Calculations on C₁₆H₁₈N₄O₂ (P1̄) with r2SCAN+rVV10 yield a cell volume per atom of 8.4 Å³ per atom. Measurements on C16H18N4O2 (P-1) find a volume of 9.10 Å³/atom (296 K, diffraction).
Calculations on TiVAg (I4/mmm) with DFT (r2SCAN) yield a plasma frequency of 3.75 eV, a square root of the mean-square Fermi velocity of 3.28 ×10⁵ m/s, an electrical resistivity times electron MFP of 12.5 ×10⁻¹⁶ Ω m², a minimum plasma frequency of 3.40 eV, a highest plasma frequency ωp in any direction of 3.91 eV and a figure of merit ρλ along the optimal transport axis of 11.1 ×10⁻¹⁶ Ω m².
Calculations on V4SiSb2 (I4/mcm) with r2SCAN + SOC yield a magnetic anisotropy constant K of -1.65 MJ/m³ and a MCA energy of -0.31 meV per magnetic atom.
With DFT (r2SCAN), we obtain for La2NiPt3Al4 (P-4m2) a plasma frequency of 4.14 eV, a square root of the mean-square Fermi velocity of 4.10 ×10⁵ m/s, an electrical resistivity times electron MFP of 12.7 ×10⁻¹⁶ Ω m², a minimum plasma frequency of 2.58 eV, a highest plasma frequency ωp in any direction of 4.74 eV and a figure of merit ρλ along the optimal transport axis of 9.66 ×10⁻¹⁶ Ω m².
Calculations on cubic perovskite barium germanate (Pm3̄m) with DFT (r2SCAN) yield a CIELAB lightness of 44, an a* (CIELAB colour) of 0.00, a colour coordinate b* of 0.00 and a chroma C* of 0.00.
With DFT (r2SCAN), we obtain for Y₂Ru₅AlSi₂ (P4/mbm) a real part of the dielectric function at 633 nm of 7.4 and an imaginary part of the dielectric function at 633 nm of 13.
With r2SCAN + SOC, we obtain for C₁₄H₁₄BrNO₃ (P1̄) a spin splitting ΔEVB of 0.00 meV, a valence-band spin-splitting coefficient α of 0.00 eV Å, a spin splitting ΔCB of 0.00 meV and a conduction-band spin-splitting constant α of 0.00 eV Å.
With DFT (r2SCAN), we obtain for CuZnPtO₄ (Imma) an E_hull of 2 meV/atom, an atomization energy per atom of 4.17 eV per atom, a ρ of 8.29 g/cm3 and a ΔEf with SOC of -0.982 eV per atom.
With DFT (r2SCAN), we obtain for La2Ni16In (R3m) (remark: metallic, and in good metals electrons carry most of the heat) a bulk modulus divided by modulus of rigidity of 2.31, a longitudinal acoustic velocity of 5.20 km/s, a transverse acoustic velocity of 2.72 km/s, a Debye velocity of 3.05 km/s, a Debye temperature of 384 K and a lower limit of lattice thermal conductivity of 1.1 W m-1 K-1.
Calculations on Sc₆Ni₅Rh (Cmmm) with DFT (r2SCAN) yield an average net Bader charge per Sc atom of 1.50 e, an average net Bader charge per Ni atom of -1.43 e and an average net Bader charge per Rh atom of -1.84 e.
Calculations on ZrNi₂Au (I4̄m2) with DFT (r2SCAN) yield a reflectance at 450 nm of 56 %, a reflectance at 550 nm of 56 %, a reflectance at 633 nm of 54 % and a reflectance at 650 nm of 54 %.
With DFT (r2SCAN), we obtain for Ca₂Au₄ZnSi₃ (P4̄m2) a cell volume per atom of 19.1 Å³ per atom.
With DFT (r2SCAN), we obtain for CaCuRhF₆ (P4₂nm) a ∂Eg/∂p of 4.5 meV/GPa, a calculated band gap volume deformation potential of -0.39 eV, a calculated direct-gap volume deformation potential aV of -0.39 eV and a bulk modulus −V(∂P/∂V) of 87.2 GPa.
With DFT (r2SCAN), we obtain for CaNiRhGa₂ (I4̄m2) a reflectance at 450 nm of 51 %, a reflectance at 550 nm of 58 %, a reflectance at 633 nm of 59 % and a reflectance at 650 nm of 59 %.
Calculations on Ba₈Pd₃Pt (R3̄m) with r2SCAN+rVV10 yield a DOS at the Fermi level (SOC included) of 0.44 per eV per atom.
Calculations on KNaMnCl₄ (P2₁/m) with r2SCAN+U+rVV10 yield a me* (DOS) of 0.59 m0, an effective density of states at the conduction band edge at 300 K of 1.1e+19 cm⁻³, a separation between the lowest conduction band and the next one of the same spin of 0.25 eV, an effective mass (holes) of 2.4 m0, an effective hole mass for density of states calculations of 7.7 m0 and a Nv at 300 K of 5.3e+20 cm⁻³.
Calculations on Rb₂TlF₃ (C2/m) with r2SCAN shifted to the HSE06 gap yield a long-wavelength index of refraction of 1.64, a high-frequency dielectric constant of 2.68, an optical constant n at 589 nm of 1.66, a long-wavelength refractive-index anisotropy of 0.009, a 589 nm birefringence of 0.012 and a νd of 33.
Calculations on YScCuGa (F4̄3m) with DFT (r2SCAN) yield a bulk modulus of 82 GPa.
With r2SCAN+rVV10, we obtain for NaGaTe₂ (I4/mcm) a shear modulus of 10.4 GPa, a Young's modulus E of 27.6 GPa, a Poisson's coefficient ν of 0.33, a ρ of 5.10 g/cm3, a bulk modulus −V(∂P/∂V) of 26.3 GPa and an elastic anisotropy (universal index) of 7.9.
Calculations on Li2Mg5H12 (C2/m) with hybrid DFT (HSE06) yield a calculated band gap of 2.87 eV.
Calculations on BaAuZnGe₂ (I4̄m2) with DFT (r2SCAN) yield a Bader volume averaged over Ba sites of 25.2 Å³, a Bader volume averaged over Au sites of 24.9 Å³, a Bader volume averaged over Zn sites of 16.5 Å³ and a Bader volume averaged over Ge sites of 22.0 Å³.
Calculations on Y₃Al₄Si₂ (P6̄2m) with DFT (r2SCAN) yield a bulk modulus of 87 GPa.
Calculations on CaAl4 (I4/mmm) with DFT (r2SCAN) yield a plasma frequency of 4.45 eV, a square root of the mean-square Fermi velocity of 7.61 ×10⁵ m/s, an electrical resistivity times electron MFP of 20.6 ×10⁻¹⁶ Ω m², a minimum plasma frequency of 2.84 eV, a highest plasma frequency ωp in any direction of 5.06 eV and a figure of merit ρλ along the optimal transport axis of 16.7 ×10⁻¹⁶ Ω m².
With DFT (r2SCAN), we obtain for La2MnRh4Sb3 (P-4m2) a total magnetic moment per atom of 0.03 Bohr magnetons per atom.